Ti2Ta, (10-11)-oriented film, roughly 9 Å in thickness, outermost Ti sites occupied by Zr | HSE06 | electron work function 4.40 eV
KNaLi2S2 in P4mm, Sr substituting for K, 1 in 4 | r2SCAN+D3(BJ) | substitutional energy 0.79 eV
orthorhombic Ni4PdAg3 in #69 | EAM (force field) | mean atomic volume 14.2 Å^3/atom
monoclinic AlAsSe3 in #12, substitutional Te on the Se site (next to 2 Al and 1 As), 1 out of 18 | r2SCAN+D3(BJ)-ATM | substitutional energy 0.78 eV
orthorhombic MgCdTe2 in #26, (110) facet, 4.0 Å thick film | HSE06 | theoretical band-gap energy 3.08 eV
CaZnSbH in R3m, (11-20) surface, 6.4 Å film | r²SCAN | surface energy per unit area 0.55 J m⁻²
2H-AgAlO2 | HSE06 | theoretical largest energy gap near the Fermi level 2.904 eV | theoretical highest occupied to lowest unoccupied eigenvalue gap 2.904 eV; vs experiment: AgAlO2 (β, cristobalite type): band gap 2.83 eV
tetragonal Cs2TaOCl5 in #107 | HSE06 | theoretical largest energy gap near the Fermi level 4.098 eV | theoretical highest occupied to lowest unoccupied eigenvalue gap 4.098 eV
monoclinic Hf8C3N4 in #12, substitutional Ge on the C site (site 1 of 2), 1 out of 6 | PET-MAD-S 1.6 (machine-learned potential) | substitutional energy 4.09 eV
orthorhombic Ga2GeO5 in #63 | HSE06 | theoretical band-gap energy 4.57 eV
MnNi3Zn2 in P4/mmm | r²SCAN | density of states N(E) averaged over approximately EF ± 0.4 eV 0.409 states/eV per atom | spin polarisation near the Fermi level -12.66 % | largest single-site spin moment (m_max) 3.756 μ_B
rhombohedral Al4C3 | DD-r2SCANH | theoretical largest energy gap near the Fermi level 2.387 eV | theoretical highest occupied to lowest unoccupied eigenvalue gap 2.387 eV; vs experiment: band gap 2.3 eV (single crystal, optical absorption)
tetragonal TaNb4Ge3 in #140 | HSE06 (remark: doubtful: it includes the strain energy of another functional's geometry) | formation energy -0.59 eV/atom
monoclinic In4Ga3AlSb8 in #8, neutral O interstitial defect, 32-atom supercell, referenced to the pure elements | PBEsol (remark: doubtful: it relaxed to a cell whose proportions differ from the given one's by over 8%) | defect formation energy -2.25 eV
trigonal TaMoSSe3 in #156 | MS-PBEl | density of states N(E) averaged over approximately EF ± 0.4 eV 0.345 states/eV per atom
D022 TiAl3 in #139 | r²SCAN | unit-cell parameter a 3.821 Å | c lattice constant 8.578 Å; vs experiment: a = 3.848, c = 8.596 Å